Computed values

Crystal; Space group; Case; experimental value; Theory; Calculated minimum direct band gap [eV]
cubic NaTaO3; Pm-3m; at 8 GPa; NaTaO3 (orthorhombic, Pnma) at ambient pressure: band gap = 4.1 eV (direct); r²SCAN+D3(BJ)-ATM+SOC; 3.401
ordered Ga0.8Al0.2N; R3m; -; Ga0.8Al0.2N (alloy, P63mc): band gap = 3.81 eV (film, photoluminescence peak); PBE+D3; 2.071
AuRbSe; Cmcm; [001], [010] shear strain component = +1.5%; -; PBE0@PBE; 3.513
ordered Cd0.4Hg0.4Zn0.2Se; Imm2; -; -; r²SCAN0; 1.719